{"formula": "LiAlS2", "sg": "R-3m, No. 166", "xc": "r2SCAN+rVV10", "bulk modulus [GPa]": 69}
{"formula": "RaTiO3(20-23) surface", "sg": "P6_3/mmc, No. 194", "xc": "r2SCAN+rVV10", "remark": "may be polar", "E_surf [J/m2]": 1.49}
{"formula": "Y3O4I", "sg": "P4/mmm, No. 123", "xc": "DFT-r2SCAN", "bulk modulus [GPa]": 68}
{"formula": "NiNbO4(001) surface", "sg": "C2/m, No. 12", "xc": "DFT-r2SCAN", "E_surf [J/m2]": 0.84}
{"formula": "UTiNi2H6", "sg": "Amm2, No. 38", "xc": "DFT-r2SCAN", "remark": "the magnetic order is undecided", "total magnetic moment per atom [μ_B/atom]": 0.00}
{"formula": "ZrSnO3", "sg": "P2_1/c, No. 14", "xc": "DFT-r2SCAN", "cell volume per atom [Å³ per atom]": 14.3}
{"formula": "Cu2Au2Te5Se", "sg": "Pmmn, No. 59", "xc": "DFT-r2SCAN", "total magnetic moment per atom [μ_B/atom]": 0.00}
{"formula": "Zn4ScTe6", "sg": "C2/m", "case": "(001) surface", "xc": "r2SCAN+rVV10", "vacuum work function [eV]": 6.33}
{"formula": "CoAl2O4", "sg": "Fd-3m, No. 227", "xc": "r2SCANh", "computed minimum direct band gap [eV]": 4.15, "theoretical density [g/cc]": 4.46, "energy relative to competing phases [meV atom⁻¹]": -52, "measured": "density 4370 kg/m³, or 4.37 g/cm³ (291 K); CoAl2O4 (Fd-3m): band gap 3.9 eV (powder, nanostructure, diffuse reflectance)"}
{"formula": "RuIr3Ga4", "sg": "Im-3m, No. 229", "xc": "DFT-r2SCAN", "ΔHf [eV per atom]": -0.47}
{"formula": "Ru3AlGe2", "sg": "Cmmm, No. 65", "xc": "DFT-r2SCAN", "theoretical density [g/cc]": 9.82, "energy relative to competing phases [meV atom⁻¹]": 9, "cohesion energy [eV per atom]": 5.47, "Fermi-level density of states [per eV per atom]": 0.26}
{"formula": "NaAlSe2", "sg": "I4/mcm, No. 140", "xc": "DFT-r2SCAN", "theoretical density [g/cc]": 3.73, "energy relative to competing phases [meV atom⁻¹]": 24, "cohesion energy [eV per atom]": 3.64}
{"formula": "RuPt4", "sg": "R-3m, No. 166", "xc": "DFT-r2SCAN", "ΔHf [eV per atom]": 0.00}
{"formula": "LuB2C2(102) surface", "sg": "P4/mbm, No. 127", "xc": "DFT-r2SCAN", "E_surf [J/m2]": 1.91}
{"formula": "barite-type RbClO4", "xc": "r2SCAN+rVV10", "cell volume per atom [Å³ per atom]": 16.0, "measured": "volume 16.82 Å³/atom (diffraction)"}
{"formula": "NaO2", "sg": "Pnnm, No. 58", "xc": "r2SCAN+rVV10", "average surface energy of the equilibrium crystal shape [J/m2]": 0.34, "Wulff area fraction of the main facet family [%]": 71, "Wulff shape flatness": 1.3, "particle elongation (Gibbs–Wulff construction)": 1.25, "ΔEf (5 nm particle) [eV per atom]": -0.855}
{"formula": "Sc2TaN2", "sg": "P4/nmm, No. 129", "xc": "DFT-r2SCAN", "ΔHf [eV per atom]": -1.64}
{"formula": "TaV2O6", "sg": "P42/mnm", "xc": "DFT-r2SCAN", "ΔHf [eV per atom]": -2.83}
{"formula": "PbLa8Ta3O21", "sg": "C2/m", "case": "(10-1) surface", "xc": "DFT-r2SCAN", "E_surf [J/m2]": 1.29}
{"formula": "Na2AgZn2TaO6(11-1) surface", "sg": "C2/m, No. 12", "xc": "DFT-r2SCAN", "E_vac − E_VBM [eV]": 4.56}
{"formula": "CaHf7S12", "sg": "Cmcm, No. 63", "xc": "DFT-r2SCAN", "G [GPa]": 38, "E-modulus [GPa]": 96}
{"formula": "Be2SnSiAs4", "sg": "Pc, No. 7", "xc": "DFT-HSE06", "computed minimum direct band gap [eV]": 1.39, "computed band gap with SOC [eV]": 1.08}
{"formula": "Er6MgGe2S14", "sg": "P3, No. 143", "xc": "DFT-HSE06", "remark": "4f levels left out", "computed Eg [eV]": 3.03}
{"formula": "CuCrO4", "sg": "Cmcm", "xc": "r2SCAN+rVV10", "max. atomic moment [Bohr magnetons]": 0.68, "net magnetization [T]": 0.00, "min(E_non-FM) − EFM [meV per magnetic atom]": -6}
{"formula": "TaP(107) surface", "sg": "I4_1md, No. 109", "xc": "DFT-r2SCAN", "E_surf [J/m2]": 2.64}
{"formula": "Ca3ZnO(100) surface", "sg": "Pm-3m, No. 221", "xc": "RPBE", "ΔE_N (RPBE) [eV]": -1.45}
{"formula": "TiV2Tc2", "sg": "I4/mmm", "case": "(114) surface", "xc": "DFT-r2SCAN", "E_surf [J/m2]": 3.17}
{"formula": "V5B6", "sg": "I4_1/amd, No. 141", "xc": "revTPSS", "total magnetic moment per atom [μ_B/atom]": 0.00}
{"formula": "Ba12Mn23BeP24", "sg": "I222, No. 23", "xc": "HSEsol", "remark": "the magnetic order is undecided", "max. atomic moment [Bohr magnetons]": 4.02, "net magnetization [T]": 0.05}
{"formula": "VRh4Cu3(11-1) surface", "sg": "C2/m, No. 12", "xc": "DFT-r2SCAN", "vacuum work function [eV]": 4.85}
{"formula": "Mg15BeSnSi15As24P8", "sg": "P1", "xc": "r2SCANh", "cell volume per atom [Å³ per atom]": 22.6}
{"formula": "Cs5As3O10", "sg": "C2", "xc": "r2SCAN+rVV10", "cell volume per atom [Å³ per atom]": 22.1}